Computed values

compound	symmetry	case	theory	remark	result	observed
Mg2ZnO3	I4/mmm	+2.25% (001) biaxial strain	PBEsol on HSE06 bands+SOC	-	orientation-averaged electron mobility at 300 K 213.3 cm²/(V s); mean electron mobility in the plane of strain at 300 K 214.4 cm²/(V s); cross-plane electron mobility (normal to the strained plane, 300 K) 211.1 cm²/(V s)	-
rock-salt ZrC	-	P = 4 GPa	SCAN	-	volume per atom 12.8 A^3/atom	ZrC (Fm-3m) at ambient pressure: volume = 12.98 Å³/atom (298 K, diffraction)
Mg3ZnS4	P-43m	-	DFT-PBEsol	-	shear modulus (VRH average) 20.96 GPa; polycrystalline Young's modulus (Hill) 56.60 GPa; frequency of the highest optical mode at Γ in the computed cell 341.7 cm^-1; formation energy referenced to the F-43m phases of ZnS and MgS 11.06 meV/atom; ν (Hill average) 0.350; longitudinal sound speed in the polycrystalline material 5.970 km/s	-
hcp Cd	-	-0.8% uniaxial strain parallel to [0001]	DFT-PBEsol	-	min. optical phonon freq. at Γ (imag. as negative) 37.86 cm^-1; ρph(300 K) in the ab plane 8.417 μΩ cm; phonon resistivity ρph parallel to c at T = 300 K 11.67 μΩ cm; electron-phonon mass enhancement parameter λ 0.549; electron mean free path at 300 K 13.86 nm	unstrained Cd (P63/mmc): resistivity = 6.8 μΩ cm (in the basal plane, 298 K), electron–phonon coupling constant = 0.38 (by McMillan's formula, inverted McMillan formula from Tc and the Debye temperature); unstrained Cd (hcp, P63/mmc): resistivity = 7.79 μΩ cm (along c, 298 K)
ZnGeN2	R-3m	-3.6% (0001) biaxial strain	DFT-PBEsol	-	strain energy per atom 45.01 meV/atom; average in-plane stress (σxx + σyy)/2 (tensile > 0) -22.29 GPa	-
wurtzite InN	P63mc	-2.4% biaxial strain in the (0001) plane	DFT-PBEsol	-	volume per atom 15.1 A^3/atom	unstrained InN (P63mc): volume = 15.39 Å³/atom (diffraction)
LuTi3H8	Pm-3m	-	DFT-PBEsol	-	ρ 5.870 g cm⁻³; mean distance to the closest neighbouring atom 1.933 Å; a-axis length 4.521 Å; average distance d_avg from Lu to the 8 nearest atoms 2.082 Å; average distance d_avg from Ti to the 8 nearest atoms 1.920 Å	-
fcc Ir	-	+3% (001) biaxial strain	DFT-PBE	-	D(E) averaged from about 0.2 eV below to about 0.2 eV above EF 0.969 states/eV per atom; mean Fermi velocity ⟨vF⟩ 7.527 10⁵ m/s; ħω_p (directional average) 10.35 eV; unscreened plasma energy in the basal plane 10.47 eV; c-axis unscreened plasma energy 10.10 eV; ρ0λ averaged over transport directions 3.750 10⁻¹⁶ Ω m²	Ir (Fm-3m): product of resistivity and mean free path = 3.8 10⁻¹⁶ Ω m² (film, 295 K, by Fuchs' model, Fuchs-Sondheimer fit of resistivity against thickness)
TaNbC	P3m1	-	MACE-MPA-0 (machine-learned potential)	-	ΔEf -0.58 eV atom⁻¹	-
hcp Mg	-	P = 2 GPa	DFT-PBE	doubtful	linear thermal expansion coefficient parallel to the c axis at 300 K 22.77 ppm/°C	Mg (P63/mmc) at ambient pressure: linear thermal expansion coefficient = 26 10⁻⁶/K (along c, 293 K)
La4P3Te	Pm-3m	-	DFT (LDA)	-	ΔEf -1.54 eV atom⁻¹	-
zinc-blende AlP	F-43m	+2% strain along [111], no Poisson relaxation	GW (G0W0 from PBE)	-	calculated Eg 2.30 eV	unstrained AlP (zincblende, F-43m): band gap = 2.42 eV (300 K, indirect)
SrAs2O6	P-31m	-	PET-OMAD-S (machine-learned potential)	-	shear modulus (VRH average) 57.54 GPa; polycrystalline Young's modulus (Hill) 147.7 GPa; stiffness matrix element C11 265.8 GPa; stiffness matrix element C12 106.0 GPa; stiffness matrix element C13 55.55 GPa; stiffness matrix element C33 135.0 GPa	-
fluorite-type PtGa2	Fm-3m	+1% biaxial strain in the (110) plane	PET-OMAD-S (machine-learned potential)	-	volume per atom 17.4 A^3/atom	unstrained PtGa2 (Fm-3m): volume = 17.21 Å³/atom (diffraction)
zinc-blende ZnS	-	-0.75% uniaxial strain parallel to [111]	PBE+D3	-	calculated Eg 2.35 eV	unstrained ZnS (sphalerite, F-43m): band gap = 3.7 eV (0 K)
AlBP2	P-4m2	-2% uniaxial strain parallel to [100]	PET-OMAD-S (machine-learned potential)	-	volume per atom 15.5 A^3/atom	-